Simulation summary

Task: estimate the DFT (PBEsol) result for Cd4SSeTe2 [Pmm2, no. 25].
Answer: ΔEf -0.46 eV/atom

Q: What does PET-MAD-S 1.6+D3(BJ) (machine-learned potential) give for 2H-tin disulfide [P-3m1, no. 164]?
A: The atomic volume is 22.9 Å3/atom.

Q: What does DFT (PBEsol) give for a (111) film of Mg2Ge (about 11 Å thick, with Ca for the outermost Mg)?
A: The mean nearest-neighbour distance is 2.785 angstrom, the thickness t measured between outermost atomic centres is 9.805 angstrom and the nearest-neighbour distance from a substitution site to the rest of the slab is 2.862 angstrom.

Task: estimate the GFN1-xTB (tight binding) result for GeC3Si12 [R3, no. 146].
Answer: atomic volume 16.0 Å3/atom

Task: estimate the DFT (PBE) result for GeHf5N8 [Pm, no. 6].
Answer: calculated density 8.191 g/cm3, mean nearest-neighbour distance 2.009 angstrom, a-axis length 8.106 angstrom, b 3.504 angstrom, c-axis lattice parameter 8.596 angstrom and interaxial angle β in the conventional cell 116.6 degrees

Task: estimate the HSEsol result for the (010) B3SbAs2 surface [Imm2, no. 44] (thickness t = 20.9 Å).
Answer: conduction band minimum below the vacuum level 4.57 eV

Q: What does r2SCAN meta-GGA give for α-CsPbI3 [Pm-3m]?
A: The atomic volume is 50.9 Å3/atom.
Experimentally, CsPbI3 (Pnma) has a volume of 44.51 Å³/atom (295 K, diffraction).

Task: estimate the DFT (PBE) result for the (001) marcasite iron ditelluride surface (thickness t = 3.8 Å) (remark: doubtful).
Answer: calculated VBM–CBM gap 0.00 eV
In the lab, bulk FeTe2 (Pnnm) shows a band gap of 0.35 eV (electrical transport).

Q: What does DFT (PBEsol) give for Pb substituting for Ga in GaAlNP [P3m1] (1 in 9)?
A: The calculated gap between the highest occupied and lowest unoccupied levels is 0.000 eV.

Q: What does DFT (PBEsol) give for the (10-11) Sn4As3 surface [R-3m, no. 166] (thickness t = 3.5 Å)?
A: The mean nearest-neighbour distance is 2.672 angstrom, the extent of the slab's atomic coordinates along the surface normal is 2.660 angstrom and the minimum interatomic distance is 2.641 angstrom.

Q: What does DFT (PBEsol) give for the (110) TiMoRe2 surface [Fm-3m, no. 225] (thickness t = 11.0 Å)?
A: The N(E) within ~0.2 eV of EF is 0.896 states/eV per atom.

Q: What does DFT (PBE) give for Sn incorporated on the Mg sublattice (Sn_Mg) in MgAl3 [Cmmm, no. 65] (1 of 8 replaced) (remark: doubtful)?
A: The N(E) within ~0.4 eV of EF is 0.363 states/eV per atom.

Q: What does HSE06@PBE give for a sheet of Nb3Br8 [R-3m] (2 layers)?
A: The calculated VBM–CBM gap is 0.30 eV.
Experiment gives bulk Nb3Br8 (layer-dimerized low-temperature phase, R-3m) an optical gap of 0.37 eV (single crystal, FTIR transmission spectroscopy).

Task: estimate the DFT (PBEsol) result for the (001) surface of MgSiO3 [C2/m] (11.0 Å film).
Answer: conduction band minimum below the vacuum level 3.45 eV

Task: estimate the HSE06 hybrid DFT result for Sb incorporated on the Se sublattice (Sb_Se) in MoSSe [P-6m2, no. 187] (1 of 8 replaced) (remark: doubtful).
Answer: total spin moment per cell 0.000 μ_B and maximum atom-resolved spin moment 0.000 μ_B

Q: What does HSE06@PBE give for the (010) monoclinic sodium hydroxide surface (thickness t = 8.4 Å)?
A: The ionization potential (IP) is 5.66 eV.